First-principles data

| formula | space group | system | method | cell volume per atom [Å3/atom] | experiment |
|---|---|---|---|---|---|
| Cu₂RhAl₃ | Cmmm, orthorhombic | - | PET-OMat-S (machine-learned potential) | 13.4 | - |
| Sb2Se2Te | R-3m | at 3 GPa | PET-OMAD-S+D3(BJ) (machine-learned potential) | 25.0 | Sb2Se2Te (R3m) at ambient pressure: volume = 28.79 Å³/atom (diffraction) |
| wurtzite LaN | - | - | DFT (PBEsol) | 21.3 | LaN (Fm-3m): volume = 18.62 Å³/atom (diffraction) |
| ScIn₂ | P6/mmm, hexagonal | - | DFT (r2SCAN) | 22.8 | - |
| SnSiGe₂ | P-4m2, tetragonal | at 0.5 GPa | MACE-MPA-0 (machine-learned potential) | 24.8 | - |
| CoPt₄ | I4/m, tetragonal | - | SevenNet-0 (machine-learned potential) | 15.0 | - |
| NaRbSeO₄ | I-4, tetragonal | - | DFT (r2SCAN) | 21.7 | - |
| Mg₂LaHgP₃ | P6₃/mmc, hexagonal | - | CHGNet 0.3.0 (machine-learned potential) | 24.1 | - |
| Sc4AsSe3 | Cmmm | +2% biaxial strain in the (001) plane | hybrid DFT (HSE06) | 20.8 | - |
| ScIrRhGa | I-4m2, tetragonal | - | DFT (r2SCAN) | 14.9 | - |
| 1T-HfSe₂ | P-3m1, trigonal | -2.4% uniaxial strain along [11-20] | PET-OMAD-S+D3(BJ) (machine-learned potential) | 22.2 | - |
| MoZnInF₆ | P312, trigonal | - | mBEEF | 17.5 | - |
| WTe2 | R3m | - | DFT (LDA) | 24.2 | - |
| Hf3SiC | Pm-3m | - | SevenNet-l3i5 (machine-learned potential) | 16.9 | - |
| Co₂CuAl | I4/mmm, tetragonal | - | OFR2 | 11.4 | - |
| MnMg₃Se₄ | P-42m, tetragonal | - | HISS | 26.2 | - |
| LiCu2PSe4 | I-42m | - | DFT (PBEsol) | 20.8 | - |
| CdI2-type GeI₂ | P-3m1, trigonal | +1.5% biaxial strain in the (0001) plane | rVV10 | 37.1 | unstrained GeI2 (P-6m2): volume = 32.94 Å³/atom (diffraction) |
| ZrVBr₆ | P-31m, trigonal | at 4.5 GPa | vdW-DF2 | 27.3 | - |
| SrMgScPt₂ | F222, orthorhombic | - | MACE-MPA-0 (machine-learned potential) | 23.0 | - |
| Ti₃W₂ | R-3m, rhombohedral | - | SevenNet-0 (machine-learned potential) | 16.2 | - |
| Sc₂AsTe | P6₃/mmc, hexagonal | -1% biaxial strain in the (0001) plane | DFT (r2SCAN) | 22.6 | - |
| BaO₂ | Immm, orthorhombic | - | vdW-DF3-opt1 | 18.1 | BaO2 (I4/mmm): volume = 16.33 Å³/atom (diffraction) |
| SnGeSi₄ | Imm2, orthorhombic | at 1 GPa | GFN1-xTB (tight binding) | 23.6 | - |